Calculations on a sheet of WAsBr [Pm] (1 layer) with rev-vdW-DF2 yield a calculated band gap Eg of 0.0 eV. With LDA, we obtain for a sheet of HfPtS₄ [P2/m] (2 layers) (remark: doubtful: the cells may differ in a second way, such as a distortion that only some of them made, so their differences needn't come from the stated change) a calculated band gap Eg of 0.9 eV. With HSE06@PBE, we obtain for a sheet of CaSnF₂I₂ [P4mm] (2 layers) a calculated band gap Eg of 2.6 eV. With PBEsol, we obtain for PbSi2Ge3 [Cm] a calculated band gap Eg of 0.0 eV. With PBE, we obtain for a sheet of NbSnS₄ [C2/m] (2 layers) a calculated band gap Eg of 0.0 eV. With PBE+D3(BJ), we obtain for the β-silicon nitride (0001) surface [P6₃/m] (7.3 Å film) a calculated band gap Eg of 2.0 eV. When bulk Si3N4 (amorphous) is measured, the band gap is 5.0 eV (approximate value). With HSE06@PBE, we obtain for zinc blende boron phosphide [F4̄3m] a calculated band gap Eg of 2.0 eV. Experiment gives it a band gap of 2.0 eV (adamantine, 300 K). With PBEsol, we obtain for In₂GaAlSb₃As [Cm] (remark: doubtful: the gap is so narrow that the bands may be crossed or inverted) a calculated band gap Eg of 0.0 eV. Calculations on the (110) surface of Ta [Im-3m] (11.6 Å film) with r2SCAN+rVV10 yield a calculated band gap Eg of 0.0 eV. Experimentally, bulk Ta (Im-3m) has a band gap of 0 eV (a metal, no gap). Calculations on PbGe₃Te₄ [Cm] with r2SCAN yield a calculated band gap Eg of 0.8 eV. Calculations on the GeSi₃ (112̄0) surface [R3m] (5.8 Å film, hydrogen-capped) with PBE0@PBE yield a calculated band gap Eg of 2.8 eV. With LDA, we obtain for the (100) surface of TiAl [P4/nmm] (7.0 Å film) a calculated band gap Eg of 0.0 eV. In the lab, bulk TiAl (P4/mmm) shows a band gap of 0 eV (metallic, no gap).